| Crystal | Space group | System | experiment | Method | Remark | Result |
|---|---|---|---|---|---|---|
| RuAs4 | P21/c | - | - | PBEsol | doubtful: the gap is so narrow that the bands may be crossed or inverted | calculated lowest direct bandgap 0.377 eV |
| β-silicon nitride | - | - | formation enthalpy -1.226 eV/atom (powder, 298.15 K, fluorine combustion calorimetry) | PBEsol+D3(BJ) | doubtful: it includes the strain energy of another functional's geometry | formation energy -1.3 eV atom⁻¹ |
| (10-10)-oriented AgLiCl2 surface | #166 | 6.5 Å film | - | PBE | doubtful: it includes the strain energy of another functional's geometry | γ_surf 0.2 J m⁻² |
| (111)-oriented germanium-I surface | - | 16.6 Å film, hydrogen-capped | - | PBE | - | slab thickness between the outermost non-H nuclei 14.01 Å; d_min (non-H atoms only) 2.482 Å |